Task: estimate the DFT (PBEsol) result for rocksalt NaI.
Answer: mean atomic volume 33 A^3/atom
In the lab, NaI (Fm-3m) shows a volume of 33.90 Å³/atom (diffraction).

Q: What does DFT-LDA give for Ge$_{5}$Sn (space group I-4m2, tetragonal) (+1.5% uniaxial strain parallel to [001])?
A: The density of states N(E) averaged over approximately E$_{F}$ ± 0.2 eV is 0.053 states/eV per atom, the strain energy is 1.309 meV/atom and the σ (uniaxial, tension positive) is 1.174 GPa.

Task: estimate the PBE0@PBE result for Ag$_{4}$ClI$_{3}$ (space group P3m1, trigonal) (+2% uniaxial strain parallel to [11-20]).
Answer: calculated minimum vertical band gap 2.831 eV

Task: estimate the DFT (PBEsol) result for KCoNiIn9 (space group P-6m2) (+2.4% biaxial strain in the (10-10) plane).
Answer: calculated electronic band gap 0.0 eV

Task: estimate the PET-OMat-S (machine-learned potential) result for the Li-Sn compound Li$_{2}$Sn (space group Fm-3m, cubic).
Answer: mean atomic volume 23 A^3/atom

Q: What does DFT (PBE) give for rutile SnO$_{2}$ (+2.4% biaxial strain parallel to (110)) (remark: without LO-TO splitting)?
A: The top zone-centre optical mode is 674 1/cm.
Experimentally, unstrained SnO2 (rutile, P42/mnm) has a highest zone-centre phonon of 782 cm⁻¹ (single crystal, B2g).

Q: What does DFT (PBEsol) give for Zr2CN (space group P4/mmm)?
A: The lowest zone-centre optic mode frequency (negative when imaginary) is 215.2 1/cm.

Task: estimate the DFT (PBEsol) result for B2 CoSi (remark: without LO-TO splitting).
Answer: top zone-centre optical mode 282 1/cm
Experiment gives CoSi (B20 cubic, P213) a highest zone-centre phonon of 423.4 cm⁻¹ (single crystal, 40 K, inelastic neutron scattering).

Q: What does DFT (PBEsol) give for GeScSbSe$_{4}$ (space group I-4m2, tetragonal)?
A: The formation energy is -0.7 eV atom⁻¹.

Task: estimate the DFT (PBE) result for Cd$_{3}$SeTe$_{2}$ (space group I-4m2, tetragonal) (-3.6% uniaxial strain parallel to [100]).
Answer: strain energy 5.702 meV/atom and σ (uniaxial, tension positive) -1.480 GPa

Task: estimate the hybrid DFT (HSE06) result for In$_{4}$Se$_{3}$S (space group P3m1, trigonal).
Answer: calculated minimum vertical band gap 0.953 eV

Q: What does DFT (PBE) give for the Ca-Ni-In compound Ca$_{3}$Ni$_{3}$In (space group Pnma, orthorhombic)?
A: The magnetic moment is 0.0 μB per atom.

Q: What does PW91 give for the Zr-V compound Zr$_{2}$V (space group P-6m2, hexagonal) (using the Ti$_{2}$V cell parameters)?
A: The density of states N(E) averaged over approximately E$_{F}$ ± 0.2 eV is 1.139 states/eV per atom and the average v$_{F}$ is 2.987 10⁵ m/s.

Task: estimate the RPBE result for wurtzite MgTe.
Answer: mean atomic volume 36 A^3/atom
Measurements on it find a volume of 32.42 Å³/atom (diffraction).

Q: What does DFT (PBE) give for tantalum vanadium carbide (Ta$_{2}$VC$_{3}$) (space group P-3m1, trigonal) (-1.6% uniaxial strain parallel to [0001])?
A: The cell parameter a is 3.128 Å, the lattice parameter c is 7.406 Å, the theoretical density is 11.88 g/cm^3, the avg. NN distance r$_{NN}$ is 2.172 Å, the distance from tantalum to the closest atom in its first coordination shell is 2.193 Å and the maximum distance from Ta to its first-shell neighbors is 2.234 Å.

Task: estimate the PET-OMat-S (machine-learned potential) result for Na$_{5}$Cl$_{3}$Br$_{2}$ (space group Immm, orthorhombic).
Answer: formation energy -1.8 eV atom⁻¹